Computed values

TaNbV2O10 in No. 6 by GGA-PBEsol (remark: without LO-TO splitting) -> maximum zone-center phonon frequency (no LO-TO splitting) 976 cm^-1
Cd2SSe in No. 187 by GGA-PBEsol (remark: without LO-TO splitting) -> maximum zone-center phonon frequency (no LO-TO splitting) 212 cm^-1
anatase TiO2 in No. 141, under uniaxial strain of +2.4% in the [001] direction by rev-vdW-DF2 (remark: doubtful: the differences between the cells may be largely numerical noise or rounding; without LO-TO splitting) -> maximum zone-center phonon frequency (no LO-TO splitting) 622 cm^-1; vs experimental value: unstrained TiO2 (anatase, I41/amd): highest zone-centre phonon = 639 cm⁻¹ (powder, Raman)
Be3ZnSe4 in No. 160, cell parameters taken from Be3ZnS4 by GGA-PBEsol (remark: without LO-TO splitting) -> maximum zone-center phonon frequency (no LO-TO splitting) 669 cm^-1